Computed values

1. cubic K₃Bi (Fm3̄m, #225): HSE calculated band gap 0.74 eV
2. rhombohedral Hf₂Zr₂C₃N (R3̄m, #166), +1% biaxial strain in (0001), no Poisson relaxation: GGA-PBEsol calculated band gap 0.00 eV
3. Sb2Se3, sheet: GGA-PBE calculated band gap 0.78 eV
4. AlInGa6P2As6 (Cm), +0.75% shear strain between [100] and [010]: PBE+D3 calculated band gap 0.68 eV
5. rutile TiO₂ (P4₂/mnm, #136), -2% isotropic strain within the (001) plane: HSEsol calculated band gap 3.32 eV; vs experimental value: unstrained TiO2 (rutile, P42/mnm): band gap = 3.1 eV (nominal reported gap)
6. ordered In₀.₅Ga₀.₅Se₀.₇₅Te₀.₂₅, 2D sheet, +1.5% equibiaxial in-plane strain: HSE06@PBE calculated band gap 1.82 eV
7. monoclinic SnSi₅ (C2/m, #12): HSE06@PBE calculated band gap 0.83 eV
8. trigonal In₅AlN₆ (P3m1, #156), +0.75% isotropic strain within the (0001) plane: GGA-PBE calculated band gap 0.00 eV
9. zinc blende MgS: HSE06@PBE calculated band gap 4.36 eV
10. M'-YTaO4 (P2/c), -0.5% biaxial strain in the (100) plane: HSE06@PBE calculated band gap 5.92 eV; vs experimental value: YTaO4 (P2/c): optical gap = 5.1 eV (at an unstated temperature, from absorption and luminescence, on a powder)
11. alpha-quartz SiO2 (P3221), -0.5% biaxial strain in the (0001) plane: GGA-PBEsol calculated band gap 5.76 eV; vs experimental value: unstrained SiO2 (hexagonal, P3121): band gap = 8.9 eV (direct)
12. Hg3Zn3OTe5 (P3m1): rSCAN calculated band gap 0.00 eV